Simulation summary

| compound | symmetry | case | observed | method | remark | result |
|---|---|---|---|---|---|---|
| SnSiO₄ | P4̄2₁m, tetragonal | - | - | rigid-ion Morse (force field) | - | volume 10 Å³ per atom |
| Bi2SSeTe | R3m | sheet, 2 layers | - | PBE+D3(BJ) | - | cleavage energy 0.4 J/m² |
| TaNbC₂ | P6̄m2, hexagonal | - | - | MACE-MPA-0 (machine-learned potential) | - | formation energy -0.4 eV per atom |
| ZnAl₂ | P3̄m1, trigonal | - | - | DFT (LDA) | - | density of states within about 0.4 eV of the Fermi level 0.366 states/eV per atom |
| Ca₃ZnO₄ | P4̄3m, cubic | - | - | DFT-PBE | - | formation energy -2.4 eV per atom |
| SnSi₅Ge₅C | Pm, monoclinic | - | - | DFT-PBE | - | formation energy 0.2 eV per atom |
| ZrNb₂CN₂ (001) surface | I4/mmm, tetragonal | 13.3-Å-thick slab | - | DFT-PBEsol | - | density of states within about 0.2 eV of the Fermi level 0.371 states/eV per atom |
| Pb₂SSe (112̄0) surface | R3̄m, rhombohedral | 6.4-Å-thick slab | - | DFT-PBE | - | work function 4.1 eV |
| NbWSe₄ | - | free-standing 2D crystal | - | WC | - | work function 5.5 eV |
| Fe₂PtPd | I4/mmm, tetragonal | neutral Pd vacancy, 32-atom supercell, elemental reference states | - | TPSS | doubtful: it includes the strain energy of another functional's geometry | formation energy 2.2 eV |
| Ni2InBi | Pmn21 | (100) surface, 4.0 Å film | - | DFT-PBEsol | - | surface energy 0.9 J/m² |
| L12 PtNi₃ (111) surface | - | 10.6-Å-thick slab | - | DFT-PBE | - | work function 5.2 eV |
| In₃AlAs₄ | Pmm2, orthorhombic | - | - | AM05 | - | volume 27 Å³ per atom |
| W₂MoNbS₈ | P6̄m2, hexagonal | Fe at the W position, 1 in every 6 substituted | - | PET-OMat-S (machine-learned potential) | doubtful: it includes the strain energy of another functional's geometry | substitution energy 2.4 eV |
| InGaO₃ | - | (100) slab, ca. 13 Å thick, in the ordered crystal's own setting, outermost In sites occupied by Gd | - | DFT (r2SCAN) | - | electron affinity 3.9 eV |
| 2H-aluminium nitride (101̄0) surface | - | 5.4-Å-thick slab | bulk AlN (hexagonal, P63mc): band gap = 6.28 eV (0 K) | HSE06@PBE | - | calculated smallest direct gap 3.840 eV |
| LaAlGe | I41md | - | a = 4.336, c = 14.828 Å (diffraction) | DFT (LDA) | - | lattice constant a 4.275 Å; lattice constant c 14.61 Å; density 5.934 g/cm³; mean distance to the nearest neighbour 2.702 Å; shortest distance between two atoms 2.435 Å |
| Cd₂PI (112̄0) surface | R3m, rhombohedral | 6.5-Å-thick slab | - | DFT-PBEsol | - | mean distance to the nearest neighbour 2.544 Å; distance between the film's outermost nuclei 4.845 Å; shortest distance between two atoms 2.422 Å |
| MgCd₅ | P6̄2m, hexagonal | - | - | DFT-PBE | doubtful: it includes the strain energy of another functional's geometry | energy of mixing from Cd and Mg in the P63/mmc structure -40.81 meV/atom |
| Sc₂SeTe₂ | - | neutral Te vacancy (6-fold site) in a sheet, 35-atom supercell | - | DFT-PBEsol | doubtful | electron affinity 4.7 eV |
| SnO | Pmn21 | sheet, 2 layers | SnO (P4/nmm): electron affinity = 3.8 eV (printed film about 4 nm thick, UPS) | rVV10 | - | electron affinity 3.3 eV |
| Ge₇Si | P3m1, trigonal | - | - | DFT-PBE | - | lattice constant a 4.044 Å; lattice constant c 13.26 Å |
| InAlO₃ | C2/m, monoclinic | - | - | AM05 | - | electron effective mass 0.24 electron masses |
| Zr₂SeTe₃ | P3m1, trigonal | - | - | DFT (r2SCAN) | - | density of states within about 0.4 eV of the Fermi level 0.295 states/eV per atom |